Within r²SCAN, Pb5Si3Ge2 (Cm) is found to have a mean distance from the Pb site to its 4 nearest neighbours of 2.860 Å.

Within sX-LDA, Y2Se3 (P-3m1) is found to have a calculated band gap of 1.52 eV.

Sc2Al2B3N7 (Imm2) (on the lattice of Ga2Al2B3N7) was studied in HSE, where its calculated smallest direct gap equals 2.490 eV.

Within HSE, monoclinic Cu2SiS3 (+3% biaxial strain in the (001) plane, other dimensions held) is found to have a calculated smallest direct gap of 2.356 eV, a hole mass (harmonic mean over directions) of 0.925 m_e, an energy relative to the unstrained cell of 16.58 meV/atom and a mean in-plane stress, positive in tension of 4.482 GPa. In the lab, unstrained Cu2SiS3 (Cc) shows a band gap of 2.56 eV (powder).

Within HSE, MoCu2Al (P4/mmm) is found to have a bulk modulus of 172 GPa.

PdSnF6 (R-3m) was studied in PET-MAD-S 1.6 (machine-learned potential), where its volume equals 12.8 Å³ per atom.

Within EAM (force field), Fe4CoPd3 (P4/mmm) is found to have a volume of 12.9 Å³ per atom.

ZnTiGa2 (P4/mmm) was studied in GGA-PBEsol, where its volume equals 14.6 Å³ per atom.

C6H2B2Cl2Se4 (P-1) (-3% biaxial strain in the (001) plane, other dimensions held) was studied in rVV10, where its mean electron mass equals 1.08 electron masses.

Cd3Pb2Se5 (Imm2) (on the lattice of Cd3Hg2Se5) was studied in mBEEF, where its calculated band gap equals 1.52 eV.

Within r²SCAN+D3(BJ), C5H4N2O2 (P21/m) is found to have a volume of 9.5 Å³ per atom. Measurements on it find a volume of 10.17 Å³/atom (293 K, diffraction).

Pb4H6Cl10Si4 (P-1) was studied in HSE06+D3, where its volume equals 27.8 Å³ per atom.

Within MS0, LiNbOsSn (F-43m) is found to have an energy of formation of -0.39 eV per atom.

SnGe4Se5 (C2/m) was studied in SevenNet-l3i5 (machine-learned potential), where its energy of formation equals -0.25 eV per atom.

Within r²SCAN+rVV10, Hf4SnS4Se6 (P3m1) (+3% uniaxial strain along [1-100], other dimensions held) is found to have a mean distance to the nearest neighbour of 2.620 Å, a shortest distance from Hf to its first shell of neighbours of 2.551 Å and a longest distance from Hf to its first shell of neighbours of 2.704 Å.

Within OFR2, rutile VO2 (P42/mnm) (+2.4% uniaxial strain along [110]) is found to have a net moment of 0.33 μB per atom.